Simulation summary

Compound & Space group & Case & expt. & Theory & Remark & Result \\
\hline
HfTiZr2O8 (hafnium titanium zirconium oxide) & C222, No. 21 & - & - & PBEsol & - & average ε_∞ 4.872; mean long-wavelength refractive index 2.207 \\
RhO2 (rhodium oxide) & P42/mnm, No. 136 & neutral O vacancy, O-rich case, periodic cell with 24 atoms & - & SevenNet-l3i5 (machine-learned potential) & - & formation energy E_f 2.4 eV \\
wurtzite MgTe & - & (10-10) face, 12.0 Å slab & - & PBE & - & average nearest-neighbor distance 2.762 Å; distance between the top and bottom atomic planes of the slab 9.811 Å; shortest interatomic contact 2.685 Å \\
4H-Ge & P63/mmc & - & Ge (Fd-3m): volume = 22.64 Å³/atom (298 K, diffraction) & PET-MAD-S 1.6 (machine-learned potential) & - & mean atomic volume 23 Å3/atom \\
Ni-Fe compound Ni3Fe & Pmmn, No. 59 & (100) face, 8.0 Å slab & - & PBEsol & - & density of states within about 0.2 eV of the Fermi energy 1.065 states/eV per atom; spin polarisation of the electronic states near the Fermi level -65.20 %; largest atomic spin magnetic moment 2.883 Bohr magnetons \\
GaAlNAs & R3m, No. 160 & (11-20) face, 7.1 Å slab & - & r²SCAN+rVV10 & - & calculated minimum direct energy gap 1.067 eV \\
MgGeO2 & P21/m, No. 11 & - & - & PBE & - & ρ 3.799 g/cm³; average nearest-neighbor distance 1.943 Å; cell parameter a 4.780 Å; length of lattice vector b 3.192 Å; c 7.463 Å; lattice parameter β (conventional cell) 98.22 deg \\
Al3InP4 & P-43m & - & - & PET-OMat-S (machine-learned potential) & - & ΔE_f -0.5 eV/atom \\
Ge4SnSiN8 & R3m & - & - & HSE06 & - & calculated VBM–CBM gap 2.7 eV \\
In6P2As3Sb & Cm & - & - & PET-MAD-S 1.6 (machine-learned potential) & - & ΔE_f -0.3 eV/atom \\
Nb3AsP2 & C2, No. 5 & Si substituting for P (site 1 of 3), doped with 12.5% silicon & - & PBE & - & cell parameter a 4.810 Å; length of lattice vector b 11.51 Å; c 7.598 Å; average distance from the impurity site to the 6 nearest atoms 2.605 Å; volumetric strain based on volume per atom 0.537 % \\
WMoO5 (tungsten molybdenum oxide) & Amm2, No. 38 & (010) face, 9.3 Å slab & - & PBEsol & - & workfunction 4.0 eV \\
BiIr2NbS8 (bismuth iridium niobium sulfide) & Pmn21, No. 31 & two-dimensional (2D) nanosheet, 1L nanosheet & - & LDA & doubtful: it includes the strain energy of another functional's geometry & ΔE_f -0.6 eV/atom \\
Fe-Co-Ni compound FeCoNi & P2/m, No. 10 & (001) face, 12.2 Å slab & - & vdW-DF & doubtful: it includes the strain energy of another functional's geometry & surface energy γ 2.4 J/m² \\
ZrNbP (zirconium niobium phosphide) & Pnma, No. 62 & (001) face, 8.2 Å slab & - & PBEsol & - & surface energy γ 2.3 J/m² \\
TaVC2 & R-3m & Ti substituting for Ta, 1 in 7 & - & r²SCAN & - & density of states within about 0.4 eV of the Fermi energy 0.404 states/eV per atom \\